DFT results

Experiment gives InI (Cmcm) a = 4.75, b = 12.76, c = 4.91 Å (diffraction, on the paper's own axes). We ran PBE on indium monoiodide (Cmcm, #63) and found that its cell parameter a is 4.872 Å, its lattice parameter b is 13.048 Å and its unit cell dimension c is 4.930 Å.

Measurements on GdIn3 (Pm-3m) find a = 4.61 Å (AuCu3 type, X-ray diffraction). We ran BEEF-vdW on intermetallic GdIn₃ (Pm-3m, #221) and found that its cell parameter a is 4.716 Å.

Measurements on NdPO4 (P21/c) find b = 6.956 Å (powder X-ray diffraction, on the paper's own axes). When NdPO4 (P21/c) is calculated with vdW-DF2, the cell parameter a is 6.573 Å, the lattice parameter b is 7.118 Å, the unit cell dimension c is 8.317 Å and the beta is 126.22 °.

When Cu3PS4 (Pmn21) is measured, a = 7.282, b = 6.339, c = 6.075 Å (diffraction, on the paper's own axes). When copper(I) tetrathiophosphate (Pmn2₁, #31) is calculated with revPBE, the cell parameter a is 7.360 Å, the lattice parameter b is 6.409 Å and the unit cell dimension c is 6.135 Å.

Experiment gives Ca2Ge (Pnma) a = 7.734, b = 4.834, c = 9.069 Å (diffraction, on the paper's own axes). When orthorhombic dicalcium germanide is calculated with r2SCANh, the cell parameter a is 7.666 Å, the lattice parameter b is 4.834 Å and the unit cell dimension c is 9.011 Å.

In experiments on Ta2NiS5 (Cmcm), a = 3.415, b = 12.146, c = 15.097 Å (orthorhombic, earlier experimental structure determination, on the paper's own axes). We ran PBE on tantalum nickel sulfide (Cmcm, #63) and found that its cell parameter a is 3.427 Å, its lattice parameter b is 13.925 Å and its unit cell dimension c is 15.198 Å.

In the lab, CdF2 (Fm-3m) shows a = 5.389 Å (fluorite). When fluorite CdF2 (Fm-3m) is calculated with r2SCAN, the cell parameter a is 5.389 Å.

Experiment gives Bi2I4O13 (P212121) a = 5.683, b = 12.394, c = 16.849 Å (163 K, diffraction, on the paper's own axes). We ran HSEsol on Bi2I4O13 (P212121) and found that its cell parameter a is 5.686 Å, its lattice parameter b is 12.229 Å and its unit cell dimension c is 16.692 Å.

In the lab, GdN (Fm-3m) shows a = 4.986 Å (NaCl type). When GdN (Fm-3m) is calculated with r2SCAN+rVV10, the cell parameter a is 4.958 Å.

Experiment gives SiP (Cmc21) a = 3.526, b = 20.563, c = 13.666 Å (293 K, diffraction, on the paper's own axes). We ran OFR2 on o-silicon monophosphide and found that its cell parameter a is 3.511 Å, its lattice parameter b is 20.487 Å and its unit cell dimension c is 14.005 Å.

Experimentally, KTaO3 (Pm-3m) has a = 3.989 Å (single crystal). When potassium tantalum oxide (Pm-3m, #221) is calculated with revPBE+D3, the cell parameter a is 4.007 Å.

Experimentally, Ta4AlC3 (P63/mmc) has a = 3.087, c = 23.7 Å (β (413 MAX phase)). When Ta4AlC3 (P63/mmc) is calculated with r2SCAN+D3, the cell parameter a is 3.115 Å and the unit cell dimension c is 24.066 Å.

Measurements on LuCo3 (R-3m) find a = 4.955, c = 24.101 Å (PuNi3 type, X-ray diffraction). When intermetallic LuCo₃ (R-3m, #166) is calculated with r2SCAN0, the cell parameter a is 5.170 Å and the unit cell dimension c is 23.967 Å.

We ran vdW-DF3-opt2 on LiSrAl3N4 (P-1) and found that its cell parameter a is 5.845 Å, its lattice parameter b is 7.478 Å, its unit cell dimension c is 9.929 Å, its α is 83.61 °, its beta is 76.84 ° and its γ is 79.58 °.

In the lab, La2Zr2O7 (Fd-3m) shows a = 10.786 Å (pyrochlore, single crystal, X-ray diffraction). When lanthanum zirconium oxide (Fd-3m, #227) is calculated with r2SCAN0, the cell parameter a is 10.770 Å.

In the lab, LaTi2Al20 (Fd-3m) shows a = 14.771 Å (298 K, diffraction). When intermetallic LaTi₂Al₂₀ (Fd-3m, #227) is calculated with r2SCAN+rVV10, the cell parameter a is 14.632 Å.